{"compound": "orthorhombic Y₂PF₃", "space_group": "Cmmm, orthorhombic", "system": "at 4 GPa", "method": "r2SCAN meta-GGA", "remark": "without LO-TO splitting", "highest zone-center phonon [cm-1]": 562}
{"compound": "θ-TaN", "method": "GGA-PBE", "remark": "without LO-TO splitting", "highest zone-center phonon [cm-1]": 528}
{"compound": "alpha-Ga", "system": "+3.6% biaxial strain in the (100) plane, other dimensions held", "method": "SevenNet-l3i5 (machine-learned potential)", "remark": "without LO-TO splitting", "highest zone-center phonon [cm-1]": 158, "expt.": "unstrained Ga (Cmce): highest zone-centre phonon = 246 cm⁻¹ (Raman scattering)"}
{"compound": "ThRu2", "space_group": "Fd-3m", "system": "+2% biaxial strain in the (001) plane", "method": "GGA-PBEsol", "remark": "without LO-TO splitting", "highest zone-center phonon [cm-1]": 249}
{"compound": "cubic TaNb₃", "space_group": "Pm3̄n, cubic", "system": "on the lattice of TaMo3", "method": "MACE-MPA-0 (machine-learned potential)", "remark": "without LO-TO splitting", "highest zone-center phonon [cm-1]": 322}
{"compound": "trigonal TiTa₂", "space_group": "P3̄m1, trigonal", "method": "GGA-PBE", "remark": "without LO-TO splitting", "highest zone-center phonon [cm-1]": 164}
{"compound": "orthorhombic MgCdZn₂S₄", "space_group": "Amm2, orthorhombic", "method": "GGA-PBEsol", "remark": "without LO-TO splitting", "highest zone-center phonon [cm-1]": 349}
{"compound": "tetragonal ZrVC₂", "space_group": "P4/mmm, tetragonal", "method": "GGA-PBEsol", "remark": "without LO-TO splitting", "highest zone-center phonon [cm-1]": 735}
{"compound": "hexagonal-diamond Ge", "method": "PET-MAD-S 1.6 (machine-learned potential)", "remark": "without LO-TO splitting", "highest zone-center phonon [cm-1]": 291, "expt.": "highest zone-centre phonon = 299 cm⁻¹ (4-layer polytype, powder, Raman)"}
{"compound": "trigonal HfZrS₂Se₂", "space_group": "P3̄m1, trigonal", "method": "PET-OMAD-S+D3(BJ) (machine-learned potential)", "remark": "without LO-TO splitting", "highest zone-center phonon [cm-1]": 316}
{"compound": "rhombohedral ZnSiSb₂", "space_group": "R3m, rhombohedral", "method": "PET-OMat-S (machine-learned potential)", "remark": "without LO-TO splitting", "highest zone-center phonon [cm-1]": 338}
{"compound": "YInB2N4", "space_group": "Pmmm", "method": "PET-MAD-S 1.6 (machine-learned potential)", "remark": "without LO-TO splitting", "highest zone-center phonon [cm-1]": 746}
{"compound": "orthorhombic Cs₄TlVP₄", "space_group": "I222, orthorhombic", "method": "SevenNet-0 (machine-learned potential)", "remark": "without LO-TO splitting", "highest zone-center phonon [cm-1]": 445}
{"compound": "cubic Tl₂TeCl₆", "space_group": "Fm3̄m, cubic", "system": "-2% uniaxial strain along [001]", "method": "DFT-LDA", "remark": "without LO-TO splitting", "highest zone-center phonon [cm-1]": 312}
{"compound": "tetragonal KScZr₂O₆", "space_group": "I4̄2m, tetragonal", "method": "SevenNet-0 (machine-learned potential)", "remark": "without LO-TO splitting", "highest zone-center phonon [cm-1]": 780}
{"compound": "SiGe", "space_group": "R3m", "system": "+1.6% biaxial strain in the (0001) plane", "method": "GGA-PBEsol", "remark": "without LO-TO splitting", "highest zone-center phonon [cm-1]": 443, "expt.": "Si0.5Ge0.5 (diamond-type random alloy, Fd-3m): highest zone-centre phonon = 490 cm⁻¹ (film, 300 K, Raman scattering)"}